Simulation summary

r2SCAN run on ZnCa3O [Pm-3m, No. 221], biaxial ε_∥ = -2%, (110) plane finished: V/N = 21.5 Å³ per atom
r2SCAN run on AlGa3P2As2 [Cm], at 1 GPa finished: V/N = 21.3 Å³ per atom
PBEsol run on Pt4TaLa2Si3 [P-4m2, No. 115] finished: V/N = 18.6 Å³ per atom
PBEsol run on MnIr5V2 [Amm2, No. 38] finished: V/N = 13.3 Å³ per atom
HSE06 run on ZnGa2Se4 [Fd-3m], -1.5% uniaxial strain along [110] finished: V/N = 21.8 Å³ per atom
PBEsol run on Al2Co [I4/mmm, No. 139] finished: V/N = 12.5 Å³ per atom
PET-OMat-S (machine-learned potential) run on Zr2Si [I4/mcm, No. 140] finished: V/N = 19.5 Å³ per atom [measured: volume 19.29 Å³/atom (diffraction)]
SevenNet-0 (machine-learned potential) run on AgNaCs2F6 [Fm-3m, No. 225] finished: V/N = 18.5 Å³ per atom
PET-MAD-S 1.6 (machine-learned potential) run on V5Ir4Pd [P4/mmm] finished: V/N = 13.8 Å³ per atom
PBEsol run on SnCd4Se5 [I4/mmm, No. 139], +0.75% uniaxial deformation along [110] finished: V/N = 23.2 Å³ per atom
r2SCAN+rVV10 run on GaRu8 [I4/mmm, No. 139] finished: V/N = 13.6 Å³ per atom
PET-OMAD-S (machine-learned potential) run on Ga2TeS [P4/mmm, No. 123] finished: V/N = 21.3 Å³ per atom